{"formula": "ScYO3", "sg": "R3c", "xc": "GGA-PBE", "mean high-frequency relative permittivity": 4.494, "n_avg (long-wavelength limit, mean over directions)": 2.120, "n_e − n_o": -0.069}
{"formula": "GaAlCl6", "sg": "C2", "xc": "PBE+D3(BJ)", "mean high-frequency relative permittivity": 3.319, "n_avg (long-wavelength limit, mean over directions)": 1.822}
{"formula": "rock salt LiCl", "measured": "electronic permittivity = 2.78, refractive index = 1.66 (rocksalt, single crystal)", "xc": "GGA-PBE", "mean high-frequency relative permittivity": 2.948, "n_avg (long-wavelength limit, mean over directions)": 1.717, "n_e − n_o": 0.000}
{"formula": "Cd2HF3", "sg": "Pn-3m", "xc": "r²SCAN", "mean high-frequency relative permittivity": 3.314, "n_avg (long-wavelength limit, mean over directions)": 1.821, "n_e − n_o": 0.000}
{"formula": "rock salt GaN", "sg": "Fm-3m", "measured": "GaN (P63mc): electronic permittivity = 5.3", "xc": "GGA-PBE", "remark": "doubtful", "mean high-frequency relative permittivity": 8.005}
{"formula": "K4IBr2Cl", "sg": "I4/mmm", "xc": "r²SCAN", "mean high-frequency relative permittivity": 2.745, "n_avg (long-wavelength limit, mean over directions)": 1.657, "n_e − n_o": -0.006}
{"formula": "InCu2ScO4", "sg": "P-3m1", "xc": "DFT-LDA", "remark": "doubtful", "mean high-frequency relative permittivity": 5.738}
{"formula": "TiZrO4", "sg": "P2/c", "measured": "TiZrO4 (Pbcn): refractive index = 2.2 (film, at 500 nm)", "xc": "GGA-PBE", "mean high-frequency relative permittivity": 5.436, "n_avg (long-wavelength limit, mean over directions)": 2.331}
{"formula": "PtKCsC2", "sg": "P3m1", "xc": "GGA-PBE", "remark": "doubtful", "mean high-frequency relative permittivity": 6.745}
{"formula": "Ca4Te3Se", "sg": "Pm-3m", "xc": "GGA-PBEsol", "mean high-frequency relative permittivity": 6.646, "n_avg (long-wavelength limit, mean over directions)": 2.578, "n_e − n_o": 0.000}
{"formula": "Tl4K3CsO4", "sg": "P1", "xc": "r²SCAN", "mean high-frequency relative permittivity": 4.569, "n_avg (long-wavelength limit, mean over directions)": 2.137}
{"formula": "Ba3NBi", "sg": "P63/mmc", "xc": "GGA-PBE", "remark": "doubtful", "mean high-frequency relative permittivity": 11.71, "n_avg (long-wavelength limit, mean over directions)": 3.422}
{"formula": "tetragonal TiPbO3", "sg": "P4mm", "measured": "electronic permittivity = 7 (300 K), refractive index = 2.75 (tetragonal, at 589 nm)", "xc": "GGA-PBE", "mean high-frequency relative permittivity": 6.152, "n_avg (long-wavelength limit, mean over directions)": 2.480}
{"formula": "GaAlZnSe4", "sg": "I-4", "xc": "r²SCAN", "mean high-frequency relative permittivity": 6.145, "n_avg (long-wavelength limit, mean over directions)": 2.479}
{"formula": "MgSr3Se4", "sg": "Pm-3m", "xc": "GGA-PBEsol", "remark": "doubtful", "mean high-frequency relative permittivity": 6.438, "n_avg (long-wavelength limit, mean over directions)": 2.537}
{"formula": "TiZr2HfO8", "sg": "Pmm2", "xc": "GGA-PBEsol", "mean high-frequency relative permittivity": 6.172}
{"formula": "double perovskite AlNaK2H6", "xc": "GGA-PBEsol", "mean high-frequency relative permittivity": 3.359, "n_avg (long-wavelength limit, mean over directions)": 1.833, "n_e − n_o": 0.000}
{"formula": "AlB3P4", "sg": "P-43m", "xc": "GGA-PBEsol", "remark": "doubtful", "mean high-frequency relative permittivity": 10.07, "n_avg (long-wavelength limit, mean over directions)": 3.173}
{"formula": "zinc blende BeSe", "sg": "F-43m", "measured": "electronic permittivity = 6.1", "xc": "PBE+D4", "mean high-frequency relative permittivity": 6.012, "n_avg (long-wavelength limit, mean over directions)": 2.452, "n_e − n_o": 0.000}
{"formula": "zircon-type ThSiO4", "measured": "refractive index = 1.8 (thorite, at 589 nm, anisotropic crystal)", "xc": "GGA-PBEsol", "mean high-frequency relative permittivity": 3.781, "n_avg (long-wavelength limit, mean over directions)": 1.944, "n_e − n_o": 0.059}
{"formula": "ZrTe2O8", "sg": "P-3m1", "xc": "PBE+D3(BJ)", "mean high-frequency relative permittivity": 3.664, "n_avg (long-wavelength limit, mean over directions)": 1.914, "n_e − n_o": -0.100}
{"formula": "Al3InO6", "sg": "R3", "xc": "RPBE", "mean high-frequency relative permittivity": 3.674}
{"formula": "Al4AsP3", "sg": "P-43m", "xc": "revPBE+D3(BJ)", "remark": "doubtful", "mean high-frequency relative permittivity": 8.236, "n_avg (long-wavelength limit, mean over directions)": 2.870}
{"formula": "CsCl-type CsBr", "measured": "electronic permittivity = 2.78 (square of refractive index), refractive index = 1.7 (rounded value)", "xc": "GGA-PBE", "mean high-frequency relative permittivity": 2.926, "n_avg (long-wavelength limit, mean over directions)": 1.711, "n_e − n_o": 0.000}
{"formula": "zinc blende GeC", "sg": "F-43m", "xc": "GGA-PBE", "mean high-frequency relative permittivity": 8.065, "n_avg (long-wavelength limit, mean over directions)": 2.840, "n_e − n_o": 0.000}
{"formula": "Li3NaH4", "sg": "Pm-3m", "xc": "GGA-PBEsol", "mean high-frequency relative permittivity": 4.005, "n_avg (long-wavelength limit, mean over directions)": 2.001, "n_e − n_o": 0.000}
{"formula": "GaSc2N3", "sg": "Cmc21", "xc": "GGA-PBEsol", "remark": "doubtful", "mean high-frequency relative permittivity": 7.321, "n_avg (long-wavelength limit, mean over directions)": 2.706}
{"formula": "Al2AsP", "sg": "P-4m2", "xc": "GGA-PBE", "remark": "doubtful", "mean high-frequency relative permittivity": 8.790, "n_avg (long-wavelength limit, mean over directions)": 2.965}
{"formula": "Ga2InScN4", "sg": "P2/m", "xc": "GGA-PBEsol", "remark": "doubtful", "mean high-frequency relative permittivity": 9.433}
{"formula": "AlN", "sg": "F-43m", "measured": "electronic permittivity = 4.2 (zinc blende)", "xc": "GGA-PBE", "mean high-frequency relative permittivity": 4.618}
{"formula": "ZnMgSc4O8", "sg": "F-43m", "xc": "GGA-PBEsol", "mean high-frequency relative permittivity": 4.281, "n_avg (long-wavelength limit, mean over directions)": 2.069, "n_e − n_o": 0.000}
{"formula": "chalcopyrite AlCuS2", "measured": "refractive index = 2.4 (chalcopyrite)", "xc": "GGA-PBE", "mean high-frequency relative permittivity": 6.588, "n_avg (long-wavelength limit, mean over directions)": 2.567}